DFT results

Formula; Space group; Method; Atomic volume [Å³/atom]; experimental value
CaGa₂Mg₂N₄; Cm, #8; PET-OMat-S (machine-learned potential); 12.9; -
GaPtRh₂; Cmmm, #65; r2SCAN; 14.2; -
BiLu₂O₆Y; R3, #146; MACE-MPA-0+D3(BJ) (machine-learned potential); 14.4; -
WAl3; P4/mmm; BEEF-vdW; 15.8; -
In₆N₈SnZn; P4̄2m, #111; r2SCAN; 15.1; -
Ba₄GeO₄Se₄Si; Pm, #6; vdW-DF2; 25.4; -
CrNb₂Ti; P4/mmm, #123; PBEsol; 15.6; -
AgGaTe₂; C2, #5; PBEsol; 29.9; AgGaTe2 (I-42d): volume 29.51 Å³/atom (diffraction)